First-principles data

rigid-ion Morse (force field) predicts that tetragonal BaO$_{6}$SrZr$_{2}$ (I-42m) has a volume of 14.5 Å3/atom.
SevenNet-0 (machine-learned potential) gives Si2CGe (P63mc) a volume of 14.8 Å3/atom.
PET-MAD-S 1.6 (machine-learned potential) predicts that CaGe2 (P63mc) has a volume of 23.5 Å3/atom.
DFT-PBEsol predicts that rhombohedral Fe$_{2}$SeTe (R-3m) (remark: doubtful) has a volume of 15.8 Å3/atom.
PBE+D3 gives cubic Ag$_{3}$CuI$_{4}$ (P-43m) a volume of 33.2 Å3/atom.
DFT-PBE gives cubic AgLi$_{2}$Sn (F-43m) a volume of 17.9 Å3/atom. In experiments on it, the volume is 17.58 Å³/atom (diffraction).
SevenNet-0+D3(BJ) (machine-learned potential) predicts that orthorhombic Br$_{2}$I$_{4}$Rb$_{2}$Sn (Imm2) has a volume of 39.0 Å3/atom.
DFT-PBEsol gives SiCO4 (C2221) a volume of 10.2 Å3/atom.
MACE-MPA-0+D3(BJ) (machine-learned potential) gives rhombohedral LiNaNb$_{2}$O$_{6}$ (R3) a volume of 11.6 Å3/atom.
PBE+D3(BJ) predicts that trigonal HfSSe (P3m1) has a volume of 22.9 Å3/atom.
PBE+D3(BJ) predicts that hexagonal lithium bismuthide (Li$_{3}$Bi) (P6$_{3}$/mmc) has a volume of 19.4 Å3/atom.
DFT-PBE predicts that hexagonal lithium borocarbide (LiBC) (P6$_{3}$/mmc) has a volume of 7.6 Å3/atom.
rigid-ion Morse (force field) predicts that TiSnSi2O8 (P3) has a volume of 19.5 Å3/atom.
PET-OMat-S (machine-learned potential) gives hexagonal Ag$_{3}$Ca$_{3}$PSb$_{2}$ (P-6) a volume of 23.5 Å3/atom.
BLYP gives monoclinic NbRu$_{5}$TaTi$_{3}$ (Pm) a volume of 15.8 Å3/atom.
DFT-PBEsol gives cubic indium nitride a volume of 15.5 Å3/atom. In experiments on InN (P63mc), the volume is 15.39 Å³/atom (diffraction).
PET-MAD-S 1.6 (machine-learned potential) predicts that hexagonal N$_{6}$NbTa$_{2}$V$_{3}$ (P-6) has a volume of 10.5 Å3/atom.
PET-OMat-S (machine-learned potential) predicts that CePdBi (F-43m) has a volume of 26.9 Å3/atom.
MACE-MPA-0 (machine-learned potential) predicts that rammelsbergite (nickel diarsenide) has a volume of 16.6 Å3/atom. In experiments on it, the volume is 16.29 Å³/atom (diffraction).
MACE-MPA-0 (machine-learned potential) predicts that trigonal AsMnO$_{6}$P (P312) has a volume of 10.4 Å3/atom.
WC gives SnWO5 (Pm) a volume of 13.5 Å3/atom.
MACE-MPA-0 (machine-learned potential) predicts that InGaBiI (P63mc) has a volume of 38.5 Å3/atom.
SevenNet-0 (machine-learned potential) gives monoclinic N$_{2}$ScY (C2/m) a volume of 13.2 Å3/atom.
DFT-r2SCAN gives ScB2AlN4 (P3m1) a volume of 9.1 Å3/atom.
r²SCAN+rVV10 predicts that SnGeSeTe (Pm) has a volume of 27.9 Å3/atom.
DFT-PBE gives zinc blende ZnS a volume of 20.1 Å3/atom. In experiments on ZnS (F-43m), the volume is 19.78 Å³/atom (diffraction).
PET-OMat-S (machine-learned potential) gives monoclinic Ag$_{4}$AuBi (C2) a volume of 20.0 Å3/atom.
r²SCAN+D3(BJ) gives trigonal Nb$_{3}$S$_{8}$Ta (P-3m1) a volume of 19.4 Å3/atom.
DFT-PBE gives monoclinic HfN$_{6}$NbTa$_{4}$ (Cm) a volume of 11.0 Å3/atom.
PET-OMat-S (machine-learned potential) gives monoclinic hafnium monosilicide (HfSi) (C2/c) a volume of 17.1 Å3/atom. When HfSi (Pnma) is measured, the volume is 16.97 Å³/atom (diffraction).
DFT (LDA) gives Sr2BrCl2I (P-6m2) a volume of 41.0 Å3/atom.
r²SCAN+D3(BJ)-ATM predicts that MgZn2Si3N6 (P31m) has a volume of 10.5 Å3/atom.